1. Rb2PbZnF6 (Fm-3m): r2SCAN meta-GGA calculated band gap 4.46 eV
2. Ti3Ir2NiAl3 (P-62m): DFT-LDA density of states within about 0.2 eV of the Fermi level 0.418 states/eV per atom
3. TiRhAl6 (P4/mmm): HSE06 hybrid DFT volume 14.9 Å³ per atom
4. NbPt2 (I4/mmm): rMS-RPBEl formation energy -0.72 eV per atom
5. Ta2W3V4 (P-3m1): r2SCAN meta-GGA resistivity from phonons at 300 K (in the basal plane) 14.96 μΩ cm, resistivity from phonons at 300 K (along c) 16.78 μΩ cm, electron-phonon coupling constant λ 0.651, electrons' mean free path at 300 K 4.275 nm
6. Zn2SSe (P-4m2): PET-MAD-S 1.6 (machine-learned potential) lowest optical phonon at the zone centre (negative if imaginary) 65.83 cm⁻¹
7. Mo3RhAl4 (Cmmm): PET-OMat-S (machine-learned potential) bulk modulus 171 GPa
8. Hg3Zn2Al (Cmmm): r2SCAN meta-GGA formation energy 0.20 eV per atom
9. Y2InCu3O6 (C2/m): RS-DDH calculated band gap 3.66 eV
10. Mg2Rh3In (Cmmm): r2SCAN meta-GGA density of states within about 0.2 eV of the Fermi level 0.371 states/eV per atom
11. MgHgS2 (P-4m2), at 2 GPa: PBE0@PBE calculated band gap 2.91 eV
12. BaAs2B2O7 (R32), at the lattice parameters of BaSb2B2O7: HSE06 hybrid DFT calculated smallest direct gap 5.532 eV
13. Ba4As2HBr (R-3m): rev-vdW-DF2 electron effective mass 0.58 electron masses
14. CuSnBiTe (R3m): PET-MAD-S 1.6 (machine-learned potential) shear modulus (Hill average) 16.28 GPa, Young's modulus (Hill average) 43.12 GPa, elastic constant C11 71.17 GPa, elastic constant C12 28.93 GPa, elastic constant C13 24.75 GPa, elastic constant C33 69.95 GPa
15. SrBr2 (P42/mnm): optPBE-vdW volume 39.8 Å³ per atom; vs experimental value: SrBr2 (P4/n): volume 32.08 Å³/atom (diffraction)
16. C15 TaV2 (Fd-3m), +1.6% biaxial strain in the (111) plane, other dimensions held: HISS density of states within about 0.2 eV of the Fermi level 1.127 states/eV per atom, energy relative to the unstrained cell 10.37 meV/atom, mean in-plane stress, positive in tension 6.942 GPa
17. ScS2 (C2/m): HSE06 hybrid DFT calculated band gap 2.39 eV
18. Au2Al2Se3S (P1): PBEsol+D3 hole mass (harmonic mean over directions) 0.484 m_e
19. L12 NbRh3, (111)-plane biaxial strain: -3%, cell clamped out of plane: MS0 density of states within about 0.2 eV of the Fermi level 0.396 states/eV per atom, mean Fermi velocity 6.339 10⁵ m/s, energy relative to the unstrained cell 64.86 meV/atom, mean in-plane stress, positive in tension -25.72 GPa
20. GaBNAs (Amm2), on the lattice of AlBNAs: r²SCAN+D3(BJ) mean distance to the nearest neighbour 1.665 Å, mean distance from the Ga site to its 2 nearest neighbours 1.909 Å
21. CsRb2Na3Sb2 (R-3m): PBEsol+D3(BJ) (remark: without LO-TO splitting) highest zone-center phonon 274 cm⁻¹
22. AGSe (AgGaSe2) (P42/m): r2SCAN meta-GGA highest zone-centre vibration of the computed cell 285.1 cm⁻¹
23. ScGaAl2N4 (Pmm2): r2SCAN meta-GGA volume 11.6 Å³ per atom
24. SnCl3Br (Pmn21): HSE06+D3 volume 36.8 Å³ per atom